ferroselite (FeSe2) by DFT-PBE (remark: doubtful) => a-axis length 4.809 angstrom, cell length b 5.788 angstrom, unit cell dimension c 3.606 angstrom, ρ 7.075 g/cc, average nearest-neighbor distance 2.372 angstrom; vs measured: a = 4.788, b = 5.778, c = 3.582 Å (198 K, diffraction, on the paper's own axes), density = 7.07 g/cm³ (ferroselite, calculated from unit cell, X-ray density)
Sr2CuO3 (Immm), under biaxial strain of -2.4% in the (001) plane by DFT-PBE => a-axis length 3.467 angstrom, cell length b 3.882 angstrom, unit cell dimension c 12.91 angstrom, ρ 5.481 g/cc, average nearest-neighbor distance 2.166 angstrom, shortest Cu–neighbor distance in the first coordination shell 1.941 angstrom; vs measured: Sr2CuO3 (orthorhombic chain cuprate, Immm): a = 12.72, b = 3.904, c = 3.496 Å (powder X-ray diffraction, on the paper's own axes)
rock-salt MgO, at a pressure of 1.5 GPa by DFT-r2SCAN => a-axis length 4.183 angstrom, ρ 3.656 g/cc, average nearest-neighbor distance 2.092 angstrom, shortest O–neighbor distance in the first coordination shell 2.092 angstrom, distance from oxygen to the furthest atom in its first coordination sphere 2.092 angstrom, ΔV/V -0.812 %; vs measured: MgO (periclase, Fm-3m) at ambient pressure: a = 4.211 Å (powder, from sulfate calcined at 1200-1500 C, 30 nm crystallites), density = 3.56 g/cm³
SiSn (Cm) by DFT-r2SCAN => a-axis length 14.04 angstrom, cell length b 4.208 angstrom, unit cell dimension c 6.020 angstrom, ρ 4.538 g/cc, average nearest-neighbor distance 2.492 angstrom, cell angle beta (conventional cell) 115.0 deg
PbSnF4 (C2221), -1% biaxial strain in the (010) plane by DFT-r2SCAN => a-axis length 7.039 angstrom, cell length b 7.245 angstrom, unit cell dimension c 8.102 angstrom, ρ 6.461 g/cc, average nearest-neighbor distance 2.198 angstrom, shortest Sn–neighbor distance in the first coordination shell 2.113 angstrom; vs measured: unstrained PbSnF4 (tetragonal, P4/nmm): density = 6.57 g/cm³ (X-ray density)
W2MoCrC4 (Pmm2), under biaxial strain of -1.5% in the (001) plane by DFT-PBEsol => a-axis length 2.818 angstrom, cell length b 5.467 angstrom, unit cell dimension c 4.979 angstrom, ρ 12.20 g/cc, average nearest-neighbor distance 2.113 angstrom, shortest Cr–neighbor distance in the first coordination shell 2.085 angstrom
BaMn2As2 (I4/mmm), under biaxial strain of -0.5% in the (001) plane by DFT-PBEsol => a-axis length 3.990 angstrom, unit cell dimension c 13.08 angstrom, ρ 6.330 g/cc, average nearest-neighbor distance 2.632 angstrom, shortest Mn–neighbor distance in the first coordination shell 2.446 angstrom, distance from manganese to the furthest atom in its first coordination sphere 2.446 angstrom; vs measured: unstrained BaMn2As2 (tetragonal ThCr2Si2-type, I4/mmm): a = 4.168, c = 13.468 Å (300 K, neutron powder diffraction)
SmNiGe3 (Cmmm) by DFT-PBE => a-axis length 4.128 angstrom, cell length b 21.82 angstrom, unit cell dimension c 4.150 angstrom